L12 TaIr3 (#221), under 6 GPa; PET-MAD-S 1.6 (machine-learned potential) (remark: without LO-TO splitting); highest optical phonon frequency at Γ: 181 cm⁻¹
Be2C3 (#58); AFQMC; cohesive energy Ec: 5.625 eV atom⁻¹
HfSe2BrCl (#1); DFT (LDA); directionally averaged hole effective mass (harmonic mean): 1.202 m₀; ΔE_mix vs. P-1 HfSe2Cl2 and P-1 HfSe2Br2: 4.387 meV/atom
Nb6Mo (C2/m); GFN1-xTB (tight binding); Hill shear modulus: 41.96 GPa; Young's modulus E in the Hill approximation: 111.5 GPa; polycrystalline Poisson's ratio ν (Hill average): 0.329; speed of sound (longitudinal, polycrystalline): 4.435 km s⁻¹; transverse wave speed cT in a polycrystalline solid: 2.240 km s⁻¹; elastic-constant Debye temperature TD: 282.5 K
LaRu2Si2N (#139), +3% uniaxial strain parallel to [110]; PET-OMat-S (machine-learned potential); atomic volume: 16.4 Å3/atom
MgGeN2 (P3m1), -1% uniaxial strain along [0001]; DFT (r2SCAN); average transverse strain: 0.191 %
trigonal Ge2Bi2Te5; GW (G0W0@HSE06); calculated direct band gap: 1.047 eV
ScInS2 (#166); hybrid DFT (HSE06); enthalpy of formation: -1.44 eV atom⁻¹
Mo2Ru3Ag3 (#38); MACE-MPA-0 (machine-learned potential) (remark: without LO-TO splitting); highest optical phonon frequency at Γ: 192 cm⁻¹
AgTl2AlF6 (Fm-3m); hybrid DFT (HSE06); mass density: 6.874 g cm⁻³; average nearest-neighbor distance ⟨dNN⟩: 2.133 Å; length of lattice vector a: 8.597 Å; average nearest-neighbor distance at the 6-coordinate Ag site: 2.479 Å
Cs4KClI4 (#71); DFT (PBEsol); Hill shear modulus: 4.98 GPa; Young's modulus E in the Hill approximation: 12.98 GPa; maximum phonon frequency at Γ (simulation cell): 127.6 cm⁻¹; polycrystalline Poisson's ratio ν (Hill average): 0.303; speed of sound (longitudinal, polycrystalline): 2.196 km s⁻¹; transverse wave speed cT in a polycrystalline solid: 1.168 km s⁻¹
TaPd2Ni (P4/mmm), -3.6% biaxial strain in the (001) plane, other dimensions held; vdW-DF2 (remark: without LO-TO splitting); highest optical phonon frequency at Γ: 235 cm⁻¹
fluorite-type NiSi2; MACE-MPA-0 (machine-learned potential) (remark: without LO-TO splitting); highest optical phonon frequency at Γ: 269 cm⁻¹
Zn5S2Te3 (I-4m2); TASK; electron effective mass: 0.18 m₀
GeZr2S3Se3 (P3m1), +1.5% biaxial strain in the (10-10) plane, other dimensions held; vdW-DF-cx; calculated band gap Eg: 0.00 eV
Hf2Mn3Ir (#166), biaxially strained by -1% in the (11-20) plane; PBEsol+DMFT (remark: not the ground state); maximum long-time d-shell magnetic moment in the paramagnetic phase: 2.028 Bohr magnetons; largest unscreened (instantaneous) d-shell local moment: 2.757 Bohr magnetons
Ti3Mo2Pt (#123); optPBE-vdW; atomic volume: 15.9 Å3/atom
Sb2SnSe5 (#1), biaxially strained by -2.4% in the (001) plane; HSE06+D3(BJ); calculated band gap Eg: 2.04 eV
zinc blende HgTe, biaxially strained by +1% in the (110) plane; PBEsol+SOC (remark: doubtful: so small a gap may close between the k-points); calculated band gap Eg: 0.03 eV; vs lab value: unstrained HgTe (F-43m): band gap = 0.0 eV (300 K)
HfZrSe2Te2 (#156); r2SCAN+rVV10; lowest zone-centre optic mode frequency (negative when imaginary): 21.87 cm⁻¹
RbPbH2 (#5); N12-SX; calculated band gap Eg: 2.04 eV
Cs2ZrCl6 (#164), +1.5% uniaxial deformation along [1-100], cell otherwise fixed; DFT (PBEsol); lowest zone-centre optic mode frequency (negative when imaginary): 39.43 cm⁻¹
Ca6SnO8 (Fm-3m); PET-OMAD-S (machine-learned potential); speed of sound (longitudinal, polycrystalline): 7.154 km s⁻¹; transverse wave speed cT in a polycrystalline solid: 4.228 km s⁻¹; elastic-constant Debye temperature TD: 576.2 K
LuSc3N4 (#123); DFT (LDA); atomic volume: 11.3 Å3/atom
CuSiSO2 (#26); TM (remark: doubtful: it includes the strain energy of another functional's geometry); enthalpy of formation: -1.35 eV atom⁻¹
AuMgBi (#156); DFT (r2SCAN); density of states within about 0.2 eV of the Fermi energy: 0.373 states/eV per atom; average band velocity magnitude at EF: 8.786 10⁵ m/s; C11: 67.31 GPa; C12: 31.00 GPa; C13: 34.46 GPa; C33: 35.21 GPa
Pd2Zn3 (#164); HSE03; atomic volume: 16.3 Å3/atom
AgScO2 (#166); DFT (r2SCAN); lowest zone-centre optic mode frequency (negative when imaginary): -335.5 cm⁻¹
cubic perovskite SrFeO3 (Pm-3m), +3% uniaxial strain along [001]; DFT (PBEsol); magnetization M: 0.69 Bohr magnetons per atom; vs lab value: unstrained SrFeO3 (Pm-3m): saturation moment per atom = 0.7 μB (in a saturating field, 4 K, pulsed-field magnetization along [111])
ScIr2In (#225), lattice fixed to that of ScNi2In; hybrid DFT (HSE06); calculated band gap Eg: 0.00 eV
CoCN2 (P63/mmc); DFT (PBEsol); mass density: 4.803 g cm⁻³; average nearest-neighbor distance ⟨dNN⟩: 1.430 Å; length of lattice vector a: 2.937 Å; lattice parameter c: 9.162 Å; average nearest-neighbor distance at the 6-coordinate Co site: 1.993 Å
Sn3HfO8 (Cmmm); EV93; calculated band gap Eg: 2.42 eV